formula  symmetry  system  theory  remark  result  observed
Sn2CaLi4Ge2Te7  #12  -  r2SCANh  -  formation energy from the elements -0.72 eV atom⁻¹  -
Ni3MgO4  #221  -  r2SCAN+U  -  density ρ 5.99 g/cc; signed distance to the hull of all other phases (positive above) -6 meV per atom  -
LiIn4AlSe3S5  R3m  bands: hse06, direction: fastest, kelvin: 300, field: 100, length: 50  ensemble Monte Carlo (on r2SCAN's valleys corrected by HSE06)  -  electron peak velocity v_peak 1.56 10⁷ cm/s; electric field to reach 90% of the maximum electron drift velocity 43 kV/cm; threshold field E_th for peak electron velocity 58 kV/cm; drop in electron drift velocity from its peak to its value at twice the peak field 22 %; drift velocity of electrons in an electric field of 100 kV/cm 1.28 10⁷ cm/s; average energy per electron in an electric field of 100 kV/cm 0.476 eV  -
Si2Te3 (silicon telluride)  #147  -  HSE06  -  calculated band gap 2.64 eV  Si2Te3 (P-31c): band gap 2.2 eV
FeAlB2O6  #148  temperature: 300, grain: 20  Boltzmann equation in PET-OMat, on a structure that the potential relaxed and DFT didn't  -  average phonon broadening relative to mode frequency at 300 K from the BTE with a machine-learning force field 0.86 %; κ_C/(κ_P + κ_C) at 300 K (phonon BTE, ML potential) 1.72 %; relative contribution of four-phonon processes to the scattering of heat-carrying modes at 300 K, from the Boltzmann transport equation with a machine-learned potential 3.0 %; MLIP-BTE mean free path Λ_50 at 50% thermal conductivity accumulation at 300 K 37.7 nm  -
TlBiTe2 (thallium bismuth telluride)  #227  -  r2SCAN+rVV10  -  bulk modulus B 37 GPa  -
Ti2ScB6  #191  -  PBEsol  -  electrical resistivity at 300 K 7.2 μΩ·cm  -
Sc5O7  #12  -  r2SCAN, from the optical spectrum  -  free-carrier plasma energy 2.48 eV  -
dittmarite-type KMgPO4·H2O  -  -  r2SCAN  without LO-TO splitting  top zone-centre optical mode 3578 cm⁻¹  -
(100)-oriented BPH6 surface  #31  -  r2SCAN+rVV10  -  γ_surf 0.11 J m-2  -
RbSb2  #12  -  r2SCAN  -  density ρ 4.69 g/cc; cohesive energy 2.35 eV atom⁻¹  -
In2HgO2IBr2  #2  -  r2SCAN+rVV10  -  density ρ 5.50 g/cc; signed distance to the hull of all other phases (positive above) 43 meV per atom; cohesive energy 3.18 eV atom⁻¹  -
Zr6Al2MgN9  #160  -  r2SCAN  -  width of the transparency window above the lowest plasmon 0.32 eV; width of the spectral range with hyperbolic behavior 0.28 eV; C* (CIE L*C*h) 83; CIELAB L* 87; a* (redness/greenness) 1; yellowness (b*) 83  -
NiAs-type scandium monotelluride  -  -  r2SCAN+rVV10  -  mean atomic volume 25.3 Å³ per atom  -
RhFe3  #225  -  r2SCAN  -  largest atom-resolved magnetic moment 3.12 μ_B; spontaneous magnetization 2.22 T; absolute DOS spin polarization at E_F 36 %; energy gain of the FM state over the most stable alternative spin configuration 230 meV per magnetic atom  Fe0.75Rh0.25 (alloy): saturation moment per atom 2.39 μB (0 K)
rock salt zirconium nitride  #225  spin-orbit: if heavy  linear response in r2SCAN  -  total EPC strength 0.84  electron–phonon coupling constant 0.6266 (by McMillan's formula)
SbTeI (antimony telluroiodide)  #62  (001) slab  r2SCAN+D4  -  γ_surf 0.23 J m-2  -
In8Ag2Rh7  #139  -  PBEsol  -  net spin moment 0.00 μB/atom  -
AlLaB2O6  #148  temperature: 300  Boltzmann equation in PET-MAD, on a structure that the potential relaxed and DFT didn't  -  mean lattice thermal conductivity κ_L at 300 K (BTE, machine learning potential) 3.03 W m-1 K-1; BTE-calculated κ_latt in the direction of easiest heat flow at 300 K (ML interatomic potential) 3.41 W m-1 K-1; Boltzmann-transport lattice thermal conductivity κ_l along the poorest-conducting direction at 300 K from a machine-learned force field 2.28 W m-1 K-1; ratio of maximum to minimum directional lattice thermal conductivity at 300 K from the Boltzmann transport equation with a machine learning interatomic potential 1.49; average isotopically pure lattice thermal conductivity at 300 K (BTE, machine-learning potential) 3.07 W m-1 K-1; average phonon broadening relative to mode frequency at 300 K from the BTE with a machine-learning force field 4.19 %  -
NbGe2 (niobium digermanide)  #70  (100) slab  r2SCAN  -  γ_surf 1.41 J m-2  -
rhombohedral cesium lead fluoride  -  -  r2SCAN+rVV10  -  bulk modulus B 36 GPa  -
GaIn2LiF6  #225  -  r2SCAN  -  mean atomic volume 13.7 Å³ per atom  -
AlAuGeTe4  #82  temperature: 600, bands: hse06, carriers: holes, doping: 19  r2SCAN's bands fitted to HSE06's (with spin-orbit coupling)  -  E_g of the adopted band structure in HSE06 with spin-orbit interaction 0.50 eV  -
Pd2P2O7 (palladium pyrophosphate)  #15  -  r2SCAN  -  modulus of rigidity (G) 30 GPa; tensile modulus 78 GPa  -